Simulation summary

Compound	Space group	Case	Theory	Remark	Result	observed
rhombohedral Cr7Ta6	No. 166	-	MACE-MPA-0 (machine-learned potential)	-	G_VRH 64.09 GPa; Young's modulus (Voigt–Reuss–Hill average) 174.6 GPa; single-crystal elastic constant C11 315.0 GPa; single-crystal elastic constant C12 174.6 GPa; single-crystal elastic constant C13 160.9 GPa; single-crystal elastic constant C33 279.7 GPa	-
hexagonal NiMg2	-	-	PET-OMat-S (machine-learned potential)	-	volume per atom 17.0 Å3/atom	volume 17.25 Å³/atom (diffraction)
tetragonal CuGe3Se3Te	No. 123	-	MACE-MPA-0 (machine-learned potential)	-	K_0 60 GPa	-
wurtzite ZnO	-	uniaxially strained by -0.5% along [11-20]	Tersoff (force field)	without LO-TO splitting	maximum zone-center phonon frequency (no LO-TO splitting) 670 1/cm	ZnO (P63mc): highest zone-centre phonon 552 cm⁻¹ (the silent B1 mode, at 10 K, by inelastic neutron scattering, on a single crystal)
Ga2AlAs3	Imm2	+1% uniaxial strain along [010]	GFN1-xTB (tight binding)	without LO-TO splitting	maximum zone-center phonon frequency (no LO-TO splitting) 321 1/cm	-
monoclinic Mn3V3Si2	No. 6	-	MACE-MPA-0 (machine-learned potential)	-	volume per atom 11.9 Å3/atom	-
trigonal VMn2K3O8	No. 164	-	PBE+U	-	volume per atom 14.9 Å3/atom	-
orthorhombic Sn2ZrPb3O9	No. 25	-	vdW-DF-cx	-	ΔE_f -1.97 eV/atom	-
orthorhombic PdNbSi2	No. 51	-	PBE	-	D(E) averaged from about 0.2 eV below to about 0.2 eV above E_F 0.431 states/eV per atom	-
Ge2PBr	-	2D sheet, in-plane ε_xx = ε_yy = -1.2%	PBEsol	-	calculated band gap 1.16 eV	-
orthorhombic ZnCoSiO4	No. 74	+1% isotropic strain within the (100) plane	PET-OMat-S (machine-learned potential)	-	volume per atom 10.3 Å3/atom	-
tetragonal ordered Ga0.5Al0.5P	No. 115	+1% isotropic strain within the (001) plane	r2SCAN	-	volume per atom 20.6 Å3/atom	-